{"formula": "Sc2Se2Te", "sg": "R-3m", "case": "two-dimensional (2D) nanosheet, 2 layers", "xc": "rVV10", "valence band maximum below the vacuum level [eV]": 5.76}
{"formula": "wurtzite InP", "sg": "P63mc", "case": "(10-10) surface, 14.5 Å film", "measured": "InP (phase not stated): ionisation energy = 5.69 eV (photothreshold)", "xc": "HSE06@PBE", "valence band maximum below the vacuum level [eV]": 5.53}
{"formula": "ordered Ge0.75Si0.25", "sg": "C2/m", "case": "(100)-oriented surface, 19.5 Å film, hydrogen-capped", "xc": "DFT-r2SCAN", "valence band maximum below the vacuum level [eV]": 4.52}
{"formula": "PbSn2O3", "sg": "P2_1/m", "case": "(010)-oriented surface, 7.9 Å film", "xc": "DFT-PBEsol", "valence band maximum below the vacuum level [eV]": 4.46}
{"formula": "In2AlP2As", "sg": "P3m1", "case": "(11-20)-oriented surface, 6.2 Å film", "xc": "rev-vdW-DF2", "valence band maximum below the vacuum level [eV]": 5.46}
{"formula": "ordered In0.5Al0.5N", "sg": "Pmc2_1", "case": "(010)-oriented surface, 11.6 Å film", "xc": "DFT-PBE", "valence band maximum below the vacuum level [eV]": 5.08}
{"formula": "GaAl3N4", "sg": "R-3m", "case": "(11-20) surface, 5.8 Å film", "xc": "DFT-PBE", "valence band maximum below the vacuum level [eV]": 4.67}
{"formula": "LiAlS2", "sg": "P3m1", "case": "(11-20)-oriented surface, 9.4 Å film", "xc": "DFT-PBE", "valence band maximum below the vacuum level [eV]": 6.11}
{"formula": "Pb2Be2MgS5", "sg": "C2/m", "case": "(100)-oriented surface, 12.9 Å film", "xc": "DFT-r2SCAN", "valence band maximum below the vacuum level [eV]": 5.59}
{"formula": "α-cristobalite SiO2", "sg": "P41212", "case": "(001) surface, 8.8 Å film", "measured": "SiO2 (amorphous): ionisation energy = 9.4 eV", "xc": "DFT-r2SCAN", "valence band maximum below the vacuum level [eV]": 8.42}
{"formula": "beta-BaCu2S2", "case": "(100)-oriented surface, 7.7 Å film", "xc": "DFT-PBEsol", "valence band maximum below the vacuum level [eV]": 3.77}
{"formula": "ordered AlTe0.5Se0.5", "case": "two-dimensional (2D) nanosheet", "xc": "DFT-PBEsol", "remark": "doubtful", "valence band maximum below the vacuum level [eV]": 5.20}
{"formula": "In3NPAs", "sg": "P3m1", "case": "(11-20)-oriented surface, 8.0 Å film", "xc": "DFT-PBEsol", "valence band maximum below the vacuum level [eV]": 5.15}
{"formula": "Rh2O3(II)-type In2O3", "case": "(010)-oriented surface, 8.3 Å film", "measured": "In2O3 (Ia-3): ionisation energy = 8.15 eV", "xc": "BLYP", "valence band maximum below the vacuum level [eV]": 5.99}
{"formula": "GeSi5", "sg": "I-4m2", "case": "(100) surface, 7.8 Å film, hydrogen-capped", "xc": "DFT-PBE", "valence band maximum below the vacuum level [eV]": 4.72}
{"formula": "ordered WS1.2Se0.8", "sg": "Cm", "case": "two-dimensional (2D) nanosheet, 2 layers", "xc": "DFT-r2SCAN", "remark": "doubtful", "valence band maximum below the vacuum level [eV]": 5.30}
{"formula": "wurtzite MgO", "sg": "P6_3mc", "case": "(10-10)-oriented surface, 8.6 Å film", "measured": "MgO (Fm-3m): ionisation energy = 6.7 eV (MIES)", "xc": "DFT-r2SCAN", "valence band maximum below the vacuum level [eV]": 5.66}
{"formula": "CuPt-ordered GaAlAs2", "sg": "R3m", "case": "(11-20) surface, 6.0 Å film", "xc": "DFT-PBEsol", "valence band maximum below the vacuum level [eV]": 5.21}
{"formula": "WSSe", "sg": "P-3m1", "case": "two-dimensional (2D) nanosheet, 2 layers", "xc": "PBE+D3(BJ)", "valence band maximum below the vacuum level [eV]": 4.47}
{"formula": "SnSb2Te4", "sg": "R-3m", "case": "two-dimensional (2D) nanosheet, 1 layer", "xc": "rev-vdW-DF2", "valence band maximum below the vacuum level [eV]": 5.11}
{"formula": "I-Cu2WS4", "sg": "I-42m", "case": "two-dimensional (2D) nanosheet, 3 layers", "xc": "SCAN", "valence band maximum below the vacuum level [eV]": 5.92}
{"formula": "W2Se3S", "sg": "Cm", "case": "sheet, 2 layers", "xc": "PBE+D3(BJ)", "remark": "doubtful", "valence band maximum below the vacuum level [eV]": 5.29}
{"formula": "skippenite (Bi2Se2Te)", "sg": "R-3m", "case": "sheet, 2 layers", "xc": "HSE06@PBE", "valence band maximum below the vacuum level [eV]": 5.74}
{"formula": "ordered In0.8Ga0.2P0.4As0.6", "sg": "R3m", "case": "(11-20)-oriented surface, 6.3 Å film", "xc": "PBE+D3", "valence band maximum below the vacuum level [eV]": 5.03}
{"formula": "P", "case": "two-dimensional (2D) nanosheet", "xc": "DFT-r2SCAN", "valence band maximum below the vacuum level [eV]": 6.40}
{"formula": "ZnO", "case": "(10-10)-oriented surface, 8.5 Å film", "measured": "ionisation energy = 8 eV ((10-10) face)", "xc": "HSE06@PBE", "valence band maximum below the vacuum level [eV]": 7.24}
{"formula": "zinc-blende ZnS", "case": "(110)-oriented surface, 7.6 Å film", "measured": "ionisation energy = 7.5 eV ((110) face, photoemission)", "xc": "DFT-PBEsol", "valence band maximum below the vacuum level [eV]": 6.06}
{"formula": "GaS", "case": "two-dimensional (2D) nanosheet", "xc": "DFT-PBEsol", "valence band maximum below the vacuum level [eV]": 6.31}
{"formula": "pyrite-type SnO2", "case": "(001)-oriented surface, 7.7 Å film", "measured": "SnO2 (P42/mnm): ionisation energy = 8.6 eV", "xc": "DFT-PBEsol", "valence band maximum below the vacuum level [eV]": 7.26}
{"formula": "PbSnO2", "sg": "P4/nmm", "case": "two-dimensional (2D) nanosheet, 4 layers", "xc": "DFT (LDA)", "valence band maximum below the vacuum level [eV]": 5.01}
{"formula": "InAlO3", "sg": "P6_3/mmc", "case": "(10-10)-oriented surface, 11.3 Å film", "xc": "PBE+D3", "valence band maximum below the vacuum level [eV]": 5.54}
{"formula": "GeMg2Se3", "sg": "P-3m1", "case": "(11-20)-oriented surface, 7.9 Å film", "xc": "DFT-PBEsol", "valence band maximum below the vacuum level [eV]": 4.78}